Simulation summary

At the PET-OMat-S (machine-learned potential) level, V₂TaTiC₄ (C2/m) shows a volume per atom of 9.9 Å^3/atom. At the DFT-r2SCAN level, BaPbSn₂O₆ (P4/mmm) (+0.5% uniaxial strain along [001]) (remark: doubtful) shows a directionally averaged hole effective mass (harmonic mean) of 1.443 m_e. According to DFT (LDA), SnSiGe₂ (P6₃mc) (-0.8% biaxial strain in the (0001) plane) has a mean density of states in a window of roughly ±0.2 eV centred on EF of 0.055 states/eV per atom. According to DFT (LDA), wurtzite GaAs (P6₃mc) has a shear modulus (VRH average) of 44.41 GPa, an E_Hill of 110.9 GPa, a C11 of 139.0 GPa, a C12 of 47.85 GPa and a C13 of 31.62 GPa. Measurements on GaAs (F-43m) find a shear modulus of 46.6 GPa. Measurements on GaAs (zincblende, F-43m) find a Young's modulus of 120 GPa. According to PET-OMAD-S (machine-learned potential), In₄Ga₂As₃Sb₃ (Amm2) (at 3 GPa) has a volume per atom of 22.6 Å^3/atom. According to GW (G0W0@PBE), cubic AlN (F4̄3m) (at 3 GPa) has a calculated smallest direct gap of 5.566 eV. As measured, AlN (F-43m) has a smallest direct gap of 5.93 eV (film, spectroscopic ellipsometry). At the r2SCAN+D3(BJ)+SOC level, ZrW₂N₃ (I4/mmm) shows a mean density of states in a window of roughly ±0.2 eV centred on EF of 0.481 states/eV per atom. At the DFT-PBEsol level, SnGe₂SiO₈ (C2/m) shows a calculated smallest direct gap of 1.829 eV. At the DFT-PBEsol level, AgWO3 (Pm-3m) shows a bulk modulus K of 241 GPa. According to PET-OMat-S (machine-learned potential), PbSi₄C₅ (R3m) (-3.6% biaxial strain in the (0001) plane) has a min. optical phonon freq. at Γ (imag. as negative) of 66.42 cm^-1. At the AM05 level, HfTiNb2C2N2 (P3m1) (+2% uniaxial strain along [11-20]) shows a mean density of states in a window of roughly ±0.2 eV centred on EF of 0.218 states/eV per atom, a total energy per atom referenced to zero strain of 6.095 meV per atom and a σ (uniaxial, tension positive) of 9.150 GPa. At the DFT-PBE level, SnGeO₄ (P2₁/c) (+3% biaxial strain in the (001) plane, other dimensions held) shows a nearest-neighbor distance averaged over all atoms of 1.957 Å, a shortest Sn–X distance (X in the first shell) of 2.075 Å and a largest Sn–ligand distance in the first coordination shell of 2.129 Å. At the DFT-PBE level, Al₅Co₂MnPtNi (Pm) shows a magnetic moment of 0.09 μ_B/atom. At the DFT-PBEsol level, SnCO₄ (C2/m) (remark: doubtful) shows a directionally averaged hole effective mass (harmonic mean) of 2.257 m_e. According to rev-vdW-DF2, SnGe₃Se₂Te₂ (Pm) has a volume per atom of 26.7 Å^3/atom. At the SevenNet-0 (machine-learned potential) level, collapsed tetragonal CaFe2As2 (I4/mmm) shows a volume per atom of 16.7 Å^3/atom. According to PBE+D3(BJ), BiTaC₂ (P3m1) has an a-axis length of 3.585 Å, a unit-cell parameter c of 18.70 Å, a D_calc of 9.907 g/cm³ and a nearest-neighbor distance averaged over all atoms of 2.170 Å. According to WC, CuBiNF (P3m1) has a calculated smallest direct gap of 0.743 eV. According to DFT-r2SCAN, AgPb₃ (Pm3̄m) (remark: doubtful) has a Fermi velocity averaged over the Fermi surface of 5.523 10⁵ m/s. At the DFT-PBE level, BaSrZr2O6 (Cmcm) shows a volume per atom of 14.7 Å^3/atom. At the rVV10 level, ScVBr₆ (P3̄1m) (+1% uniaxial strain along [1-100]) shows a mean density of states in a window of roughly ±0.2 eV centred on EF of 0.733 states/eV per atom, a spin polarization near the Fermi level of 100 %, a maximum local spin moment of 1.822 Bohr magnetons, a total energy per atom referenced to zero strain of 0.191 meV per atom and a σ (uniaxial, tension positive) of 0.219 GPa. At the DFT-PBEsol level, Al₂RuFeO₆ (R3) (+1.5% biaxial strain in the (0001) plane) (remark: doubtful) shows an a-axis length of 5.006 Å, a unit-cell parameter c of 13.15 Å, a D_calc of 5.356 g/cm³, a nearest-neighbor distance averaged over all atoms of 1.906 Å, a shortest O–X distance (X in the first shell) of 1.868 Å and a largest O–ligand distance in the first coordination shell of 2.111 Å. At the DFT-PBEsol level, Co₂HfSi₂ (I4/mmm) (+2.4% uniaxial strain along [001], other dimensions held) shows a mean density of states in a window of roughly ±0.2 eV centred on EF of 0.485 states/eV per atom, a total energy per atom referenced to zero strain of 7.822 meV per atom and a σ (uniaxial, tension positive) of 8.106 GPa. At the PET-MAD-S 1.6 (machine-learned potential) level, a sheet of GeTe (+1% biaxial strain in its plane) (remark: without LO-TO splitting) shows an ω_max(Γ) of 200 cm^-1. According to TPSS, InGa₂Sb₃ (Imm2) (remark: doubtful: it includes the strain energy of another functional's geometry) has a formation enthalpy of -0.10 eV per atom. At the PET-MAD-S 1.6 (machine-learned potential) level, Ni2GeSi (Pmc21) (+3% biaxial strain in the (001) plane) shows a volume per atom of 13.0 Å^3/atom. At the DFT-PBE level, KNbSe₃ (R3m) shows a volume per atom of 28.0 Å^3/atom. At the DFT-PBEsol level, baddeleyite TiO₂ shows a volume per atom of 9.6 Å^3/atom. Measurements on it find a volume of 8.68 Å³/atom (diffraction). At the revPBE level, Cs₂LiAlH₆ (Fm3̄m) shows a volume per atom of 16.0 Å^3/atom. According to PBE+D3(BJ), a free-standing 2D crystal of Bi₃Sb₃SeS₂Te₆ (-0.8% biaxial strain in its plane) (remark: doubtful) has a VBM depth below vacuum of 4.96 eV. According to DFT-PBEsol, a free-standing 2D crystal of Bi₄SeTe₅ (+1.2% uniaxial strain in its plane, at right angles to a shortest lattice vector) has an electron affinity χ of 4.65 eV. At the DFT (LDA) level, ReSTe (R3m) (remark: without LO-TO splitting) shows an ω_max(Γ) of 390 cm^-1.